Computed values

Ga5AuRu4 [P4/mmm]
functional: r²SCAN
volume per atom: 14 Å3/atom

3R-copper aluminum dioxide, -1% uniaxial strain along [0001]
functional: rigid-ion Morse (force field)
volume per atom: 10 Å3/atom
experimental value: unstrained CuAlO2 (R-3m): volume 10.04 Å³/atom (diffraction)